Calculated properties

Formula & Space group & Method & Remark & Formation energy [eV atom⁻¹] & measured \\
\hline
RbPbCl3 & #167 & DFT-PBEsol & - & -1.5 & - \\
ZrPo & #194 & rev-vdW-DF2 & - & -0.2 & - \\
Mg2FeH6 & #225 & DFT (LDA) & - & -0.5 & formation enthalpy -232 kJ/mol, or -0.267 eV per atom (from the van 't Hoff equation) \\
AcFeO6Cl & #149 & DFT-PBEsol & - & -1.2 & - \\
Ti5In4Ge & #123 & rSCAN & doubtful: it includes the strain energy of another functional's geometry & -0.3 & - \\
ordered TiTa0.5Nb0.5RuAl5 & #139 & DFT-HSE06 & - & -0.4 & - \\
CaIn2GeO6 & #148 & MACE-MPA-0 (machine-learned potential) & - & -2.0 & - \\
ordered Cs2CuP0.5Sb0.5 & #38 & PET-OMat-S (machine-learned potential) & - & -0.3 & - \\
LuScGa2O6 & P-3 & DFT-r2SCAN & - & -3.0 & - \\
Hf2V7C6 & #1 & DFT-r2SCAN & - & -0.6 & - \\
Hf4NiGa & #124 & DFT-HSE06 & - & -0.3 & - \\
ordered Hf0.5Ti0.5Ir2Zn & #119 & DFT-r2SCAN & - & -0.7 & - \\
MgRhF6 & #143 & DFT-r2SCAN & - & -2.5 & - \\
Sr3AsClBr2 & #123 & DFT-r2SCAN & - & -2.2 & - \\
Li2MnSiSe4 & #82 & mBEEF & doubtful: it includes the strain energy of another functional's geometry & -1.0 & - \\
Sc4NbGa3 & #139 & SG4 & - & -0.4 & - \\
Co2AgNi2Al5 & #38 & DFT-PBEsol & - & -0.5 & - \\
In2B2PSb3 & #115 & DFT-HSE06 & doubtful: it includes the strain energy of another functional's geometry & 0.2 & - \\
Ba2HfOS3 & #71 & revTPSS & doubtful: it includes the strain energy of another functional's geometry & -2.4 & - \\
InB3N4 & #8 & MACE-MPA-0 (machine-learned potential) & - & -0.8 & - \\
CoPS & #29 & DFT-PBEsol & - & -0.7 & - \\
PtP & #166 & r2SCAN-L & doubtful: it includes the strain energy of another functional's geometry & -0.2 & - \\
Hf2Pt2Se7Te & P3m1 & MS0 & doubtful: it includes the strain energy of another functional's geometry & -0.9 & - \\
Fe7Al2 & P-3m1 & DFT-PBEsol & - & -0.2 & - \\